Simulation summary

When TiMn2Ga [Fm-3m] (on the lattice of WMn2Ga) is calculated with DFT (LDA), the density of states within about 0.2 eV of the Fermi energy is 0.634 states/eV per atom, the average electron speed at the Fermi level is 1.990 10⁵ m/s, the spin polarisation near the Fermi level is -79.01 % and the largest local spin magnetic moment μ_spin is 1.574 Bohr magnetons.

When SnPtS2Se2 [#164] (+1% biaxial strain in the (0001) plane) is calculated with rev-vdW-DF2 (remark: doubtful: it relaxed to a cell whose proportions differ from the given one's by over 8%), the density of states within about 0.2 eV of the Fermi energy is 0.154 states/eV per atom, the energy difference ΔE with respect to the unstrained lattice is 1.797 meV/atom and the average in-plane stress (σxx + σyy)/2 (tensile > 0) is 1.256 GPa.

We ran hybrid DFT (HSE06) on SrAg2Ga [#166] and found that its density of states within about 0.2 eV of the Fermi energy is 0.410 states/eV per atom, its average electron speed at the Fermi level is 7.924 10⁵ m/s, its G_VRH is 21.03 GPa, its Young's modulus (Voigt–Reuss–Hill average) is 54.06 GPa, its νH is 0.285 and its polycrystalline P-wave velocity is 3.366 km s⁻¹.

We ran hybrid DFT (HSE06) on YRh2NiB [P4/mmm] (+2% uniaxial strain along [100]) and found that its density of states within about 0.2 eV of the Fermi energy is 0.053 states/eV per atom, its energy difference ΔE with respect to the unstrained lattice is 4.656 meV/atom and its uniaxial stress σ (positive in tension) is 5.377 GPa.

When CaTaIr2Al [#119] is calculated with hybrid DFT (HSE06), the density of states within about 0.2 eV of the Fermi energy is 0.473 states/eV per atom, the G_VRH is 41.22 GPa, the Young's modulus (Voigt–Reuss–Hill average) is 113.1 GPa, the C11 is 186.6 GPa, the C12 is 121.8 GPa and the C13 is 119.4 GPa.

We ran rVV10 on Ti2AlN [P63/mmc] (+2% uniaxial strain along [1-100], other dimensions held) and found that its density of states within about 0.2 eV of the Fermi energy is 0.490 states/eV per atom.

When LaAgMgAl4 [#123] (on the lattice of LaAgMgIn4) is calculated with SOGGA, the density of states within about 0.2 eV of the Fermi energy is 0.467 states/eV per atom.

We ran OFR2 on ordered Ti0.5Zr0.5B [#38] (on the lattice of TiTaB2) and found that its density of states within about 0.2 eV of the Fermi energy is 0.639 states/eV per atom and its average electron speed at the Fermi level is 3.395 10⁵ m/s.

We ran hybrid DFT (HSE06) on D019 Fe3Sn [P63/mmc] and found that its density of states within about 0.2 eV of the Fermi energy is 0.315 states/eV per atom, its spin polarisation near the Fermi level is -23.82 % and its largest local spin magnetic moment μ_spin is 3.076 Bohr magnetons. When it is measured, the ordered moment is 2.27 μB (single crystal, for Fe, 2 K, SQUID saturation magnetisation per Fe).

We ran LDA+SOC on MnAlTe [#216] (on the lattice of MnRhTe) and found that its density of states within about 0.2 eV of the Fermi energy is 1.060 states/eV per atom, its largest local spin magnetic moment μ_spin is 2.773 Bohr magnetons and its magnitude of the largest atomic orbital magnetic moment is 0.047 Bohr magnetons.

We ran HISS on CdPtAl5 [P4/mmm] (remark: doubtful: the k-mesh, or the interpolation on it, may be too coarse) and found that its density of states within about 0.2 eV of the Fermi energy is 0.294 states/eV per atom.

When TiMnTe4 [P-3m1] (+1.5% shear strain between [11-20] and [0001]) is calculated with DFT (LDA), the density of states within about 0.2 eV of the Fermi energy is 0.605 states/eV per atom, the spin polarisation near the Fermi level is -9.73 %, the largest local spin magnetic moment μ_spin is 3.229 Bohr magnetons, the energy difference ΔE with respect to the unstrained lattice is 0.324 meV/atom and the τ is 0.291 GPa.